Computed values

tetragonal Sn2Pb3SeTe4 in No. 139 by PBEsol → mean atomic volume 32 A^3/atom
Ni2SnS4 in Fd-3m by r²SCAN+rVV10 → mean atomic volume 18 A^3/atom
CdHg2Zn2S5 in R3m by HSE06 → mean atomic volume 23 A^3/atom
monoclinic USeO5 in No. 11 by r²SCAN+D3(BJ) → mean atomic volume 15 A^3/atom [measured: volume 15.22 Å³/atom (diffraction)]
trigonal Ga3N2P in No. 156 by SevenNet-0 (machine-learned potential) → mean atomic volume 15 A^3/atom
tetragonal TaWN in No. 129 by r2SCAN → mean atomic volume 12 A^3/atom
Pd4Hg3 in Immm by HSE06 → mean atomic volume 17 A^3/atom
rhombohedral CoIr7Ge8 in No. 146 by PBEsol → mean atomic volume 14 A^3/atom
monoclinic SiSn in No. 5 by r²SCAN+rVV10 → mean atomic volume 26 A^3/atom
monoclinic Ta5Ti3Si8 in No. 8 by HSE12s+SOC → mean atomic volume 15 A^3/atom
rhombohedral CsRb2Ag3Bi2 in No. 166 by SCAN+rVV10 → mean atomic volume 35 A^3/atom
Pd3Cu3Sn2 in Pmmm by PET-OMat-S (machine-learned potential) → mean atomic volume 15 A^3/atom
HfSn3S4Se2Te2 in Cm by rev-vdW-DF2 → mean atomic volume 26 A^3/atom
monoclinic La8Ag2Al in No. 12 by PBEsol → mean atomic volume 30 A^3/atom
monoclinic WGaSe4 in No. 12 by PET-OMat-S+D3(BJ) (machine-learned potential) → mean atomic volume 21 A^3/atom
Sr2RhAuC in P4/mmm by HSE06 → mean atomic volume 23 A^3/atom